{"compound": "HfSi5C6", "space_group": "R3", "system": "-1.5% (0001) biaxial strain", "method": "evGW@r2SCAN", "calculated VBM–CBM gap [eV]": 2.34}
{"compound": "In7P2As2Sb3", "space_group": "R3m", "method": "HSE06 hybrid DFT", "calculated VBM–CBM gap [eV]": 0.00}
{"compound": "LiCdSBr", "space_group": "P3m1", "method": "HSE06 hybrid DFT", "calculated VBM–CBM gap [eV]": 2.74}
{"compound": "CaB2Se4", "space_group": "Cccm", "method": "HSE06 hybrid DFT", "calculated VBM–CBM gap [eV]": 2.36}
{"compound": "ordered Cs0.5K0.25Rb0.25AuSe", "space_group": "Imm2", "method": "GW (G0W0 from r2SCAN)", "calculated VBM–CBM gap [eV]": 3.16}
{"compound": "Mo2Ru", "space_group": "Fd-3m", "method": "HSE12s", "calculated VBM–CBM gap [eV]": 0.00}
{"compound": "BeZn4S3Te2", "space_group": "R3m", "method": "r2SCAN meta-GGA", "calculated VBM–CBM gap [eV]": 0.97}
{"compound": "TlSb2O4Br", "space_group": "P4/mmm", "method": "DFT-LDA", "calculated VBM–CBM gap [eV]": 0.63}
{"compound": "V4CrW", "space_group": "P2/m", "method": "HSE06 hybrid DFT", "calculated VBM–CBM gap [eV]": 0.00}
{"compound": "CGe2Si5", "space_group": "R3m", "method": "GFN1-xTB (tight binding)", "calculated VBM–CBM gap [eV]": 0.00}
{"compound": "Zn5Hg2S6Se", "space_group": "Imm2", "method": "GW (G0W0 from r2SCAN)", "calculated VBM–CBM gap [eV]": 1.31}
{"compound": "PtSe6Br2", "space_group": "P-1", "method": "HSE06 hybrid DFT", "calculated VBM–CBM gap [eV]": 1.84}
{"compound": "Ta2Nb2CN", "space_group": "P3m1", "system": "+2% biaxial strain in the (11-20) plane", "method": "r2SCAN+SOC", "calculated VBM–CBM gap [eV]": 0.00}
{"compound": "Li2PtO3", "space_group": "C2/m", "system": "at 5 GPa", "method": "DFT (PBEsol)", "calculated VBM–CBM gap [eV]": 2.04, "observed": "Li2PtO3 (C2/m) at ambient pressure: band gap = 2.3 eV (UV-visible reflectance)"}
{"compound": "scheelite-type HfGeO4", "method": "BLYP", "calculated VBM–CBM gap [eV]": 3.56}
{"compound": "cubic CaF2", "system": "uniaxially strained by -2.25% along [111], zero transverse strain", "method": "DFT (PBEsol)", "calculated VBM–CBM gap [eV]": 7.34, "observed": "unstrained CaF2 (Fm-3m): band gap = 12.2 eV"}
{"compound": "NbTe2Br2", "space_group": "P-1", "system": "+4.5% (001) biaxial strain", "method": "optB88-vdW", "calculated VBM–CBM gap [eV]": 0.40}
{"compound": "In2B2PSb3", "space_group": "R3m", "method": "HSE06 hybrid DFT", "calculated VBM–CBM gap [eV]": 0.00}
{"compound": "WTa2S5Te", "space_group": "P3m1", "method": "r2SCAN+D3(BJ)", "calculated VBM–CBM gap [eV]": 0.00}
{"compound": "TiTa2W3", "space_group": "Cmm2", "method": "HISS+SOC", "calculated VBM–CBM gap [eV]": 0.00}
{"compound": "MoW2N3", "space_group": "Cm", "method": "HSE06 hybrid DFT", "calculated VBM–CBM gap [eV]": 0.00}
{"compound": "ordered ZnS0.5Se0.5", "space_group": "P3m1", "system": "+1% (0001) biaxial strain", "method": "HSE06 hybrid DFT", "calculated VBM–CBM gap [eV]": 2.67}
{"compound": "FeCuS", "space_group": "P4/nmm", "method": "HSE06 hybrid DFT", "calculated VBM–CBM gap [eV]": 0.00}
{"compound": "TlPbGaF6", "space_group": "P3", "method": "MGGAC", "calculated VBM–CBM gap [eV]": 4.46}